## potassium lanthanum tin oxide KLaSn₂O₆ [P4/mmm, No. 123], P = 2.5 GPa
PW91 results
calculated lowest direct band-gap energy E_dir: 1.915 eV

## potassium lanthanum telluride KLaTe₂ [R-3m, No. 166], -1% [1-100] uniaxial strain
GGA-PBEsol results
remark: without LO-TO splitting
highest Γ-point phonon frequency: 148 cm-1

## Ta₈C₃N₅ [Pmmm, No. 47], Pmmm-ordered, unlike-pair fraction 58%
MACE-MPA-0 (machine-learned potential) results
mean atomic volume: 11.1 Å³ per atom

## intermetallic AgIn [P-3m1, No. 164], (0001) biaxial strain, ε∥ = +3%, ε⊥ = 0
AM05 results
remark: doubtful: the k-mesh, or the interpolation on it, may be too coarse
density of electronic states g(E) within roughly 0.2 eV on either side of the Fermi level: 0.405 states/eV per atom
mean Fermi speed: 8.819 10⁵ m/s

## cubic Y2O3 [Ia-3]
SevenNet-l3i5 (machine-learned potential) results
mean atomic volume: 15.3 Å³ per atom
experiment: volume = 14.91 Å³/atom (diffraction)

## lithium vanadium fluoride LiVF₅ [C2/c, No. 15]
r²SCAN results
net spin moment: 0.14 Bohr magnetons per atom

## WNbSe₃Te [P3m1, No. 156], (0001)-plane biaxial strain: +2%
r²SCAN+rVV10 results
density of electronic states g(E) within roughly 0.2 eV on either side of the Fermi level: 0.504 states/eV per atom

## Pt (platinum)
SCAN results
mean atomic volume: 14.9 Å³ per atom
experiment: volume = 15.08 Å³/atom (diffraction)

## C40 vanadium disilicide
LDA results
bulk modulus B: 193 GPa
experiment: bulk modulus = 167.2 GPa (single crystal, Hill average of measured single-crystal elastic constants)

## lithium tantalum niobium oxide Li₂TaNbO₆ [R3, No. 146]
LAK results
remark: doubtful
average electron effective mass: 1.33 m_e

## ordered Sc₀.₅In₀.₅N [C2/m, No. 12]
LDA results
hole eff. mass (directional harmonic avg.): 0.713 m_e

## forsterite (magnesium orthosilicate) [Pnma, No. 62]
SevenNet-0+D3(BJ) (machine-learned potential) results
mean atomic volume: 10.4 Å³ per atom
experiment: volume = 10.33 Å³/atom (298 K, diffraction)

## ordered In₀.₇₅Ga₀.₂₅Se [Cm, No. 8], +2.4% [010] uniaxial strain
PBE+D3(BJ) results
lattice parameter a: 16.49 angstrom
unit-cell edge length b: 4.060 angstrom
length of lattice vector c: 6.839 angstrom
mass per unit volume: 5.341 g/cm3
avg. NN distance rNN: 2.592 angstrom
minimum first-shell distance around Se: 2.483 angstrom

## intermetallic Pt₃Zn₃Ga₂ [Pmm2, No. 25]
GGA-PBE results
remark: doubtful: it includes the strain energy of another functional's geometry
ΔEf: -0.34 eV/atom

## GaTaC2 [P63mc]
GGA-PBEsol results
ΔEf: 0.28 eV/atom

## cobalt rhodium arsenide CoRhAs [P-62m, No. 189]
MACE-MPA-0 (machine-learned potential) results
mean atomic volume: 13.9 Å³ per atom
experiment: CoRhAs (Pnma): volume = 12.99 Å³/atom (diffraction)

## intermetallic PdPt₅Al₆ [C2/m, No. 12]
GGA-PBEsol results
density of electronic states g(E) within roughly 0.4 eV on either side of the Fermi level: 0.332 states/eV per atom

## Na₃Co₃GeO₈ [P2/m, No. 10]
SevenNet-l3i5 (machine-learned potential) results
lowest Γ-point phonon frequency excluding acoustic modes (imaginary reported as negative): 107.2 cm-1

## intermetallic CoCu [Pm-3m, No. 221]
MACE-MPA-0 (machine-learned potential) results
energy per atom referenced to the C2/m structure: 150.9 meV atom⁻¹

## anatase titania [I4₁/amd, No. 141], (100)-plane biaxial strain: +1.6%
GFN1-xTB (tight binding) results
remark: doubtful
hole eff. mass (directional harmonic avg.): 1.138 m_e
experiment: unstrained TiO2 (anatase, I41/amd): hole mass = 0.8 m_e (298 K)

## Ni₅CoSi₂Ge [Amm2, No. 38]
PET-OMat-S (machine-learned potential) results
remark: without LO-TO splitting
highest Γ-point phonon frequency: 396 cm-1

## Ta₂O₅ (tantalum(V) oxide) [C2/m, No. 12]
r²SCAN results
calculated band gap: 2.64 eV
experiment: Ta2O5 (Amm2): band gap = 4.0 eV (powder, diffuse reflectance)

## SnSSe [P3m1, No. 156], (0001)-plane biaxial strain: -0.8%
r²SCANh results
calculated lowest direct band-gap energy E_dir: 1.541 eV

## ordered Mg₀.₅Zn₀.₅F₂ [Cmmm, No. 65]
LDA results
bulk modulus B: 123 GPa

## bismuth ruthenium aluminum oxide Bi₂RuAlO₆ [I4/m, No. 87]
LDA+U results
density of electronic states g(E) within roughly 0.2 eV on either side of the Fermi level: 0.525 states/eV per atom
spin polarization near the Fermi level: -71.83 %
largest atomic spin magnetic moment: 0.763 μB

## 2H-elemental silver
MACE-MPA-0 (machine-learned potential) results
mean atomic volume: 18.0 Å³ per atom
experiment: volume = 17.81 Å³/atom (diffraction)

## SbVTe4, sheet
HSE results
remark: doubtful: differences from other cells or methods may come from unequal k-meshes, smearings or other settings
largest atomic spin magnetic moment: 1.838 μB

## ordered In₀.₅Al₀.₅Sb [P3m1, No. 156], at the lattice parameters of GaAlSb₂
r²SCAN results
lowest Γ-point phonon frequency excluding acoustic modes (imaginary reported as negative): 27.02 cm-1

## h-scandium mononitride [P6₃/mmc, No. 194]
PBEsol0 results
calculated lowest direct band-gap energy E_dir: 2.913 eV
experiment: ScN (rock-salt, Fm-3m): smallest direct gap = 2.1 eV

## TaZr3C4 [P-6m2]
MACE-MPA-0 (machine-learned potential) results
bulk modulus B: 193 GPa

## AgCu₃OS [R3m, No. 160]
MACE-MPA-0 (machine-learned potential) results
remark: doubtful: it relaxed to a cell whose proportions differ from the given one's by over 8%; without LO-TO splitting
highest Γ-point phonon frequency: 497 cm-1

## AgCoO₂ (silver cobalt oxide) [P4/mmm, No. 123]
LAK results
remark: not the ground state
net spin moment: 0.80 Bohr magnetons per atom